* potassium lithium niobium oxide (KLiNb2O6) (R3m), +1.6% biaxial strain in the (0001) plane: r2SCAN meta-GGA volume 16.0 Å³ per atom
* aluminum antimonide (AlSb), -1.2% biaxial strain in the (001) plane: r2SCAN meta-GGA volume 29.2 Å³ per atom; vs experimental value: unstrained AlSb (F-43m): volume = 28.86 Å³/atom (diffraction)
* hafnium tin telluride (HfSn3Te8) (P2/m): PBE+D3(BJ) volume 30.3 Å³ per atom
* Fe4PtNi2 (R-3m): EAM (force field) volume 11.5 Å³ per atom
* CoPtCu intermetallic (P3m1): PET-OMat-S (machine-learned potential) volume 13.1 Å³ per atom
* indium gallium aluminum nitride (In2GaAlN4) (Pm), +1% biaxial strain in the (010) plane: DFT (PBE) volume 13.6 Å³ per atom
* cadmium mercury zinc selenide (Cd5HgZn2Se8) (P3m1): Stillinger-Weber (force field) volume 26.4 Å³ per atom
* ordered Hf0.6Zr0.4N (Immm): PET-OMAD-S (machine-learned potential) volume 11.5 Å³ per atom
* ordered Mg0.5Zn0.5O (Pmn21), +1% biaxial strain in the (001) plane: SevenNet-l3i5 (machine-learned potential) volume 13.0 Å³ per atom
* Hf2ZrBC2 (P3m1), -1% uniaxial strain along [0001]: PET-OMAD-S (machine-learned potential) volume 12.8 Å³ per atom
* B1 CaS, +1.2% biaxial strain in the (111) plane: PET-OMat-S (machine-learned potential) volume 23.7 Å³ per atom; vs experimental value: unstrained CaS (Fm-3m): volume = 23.03 Å³/atom (diffraction)
* HfZr2SnO8 (C222): MACE-MPA-0+D3(BJ) (machine-learned potential) volume 14.4 Å³ per atom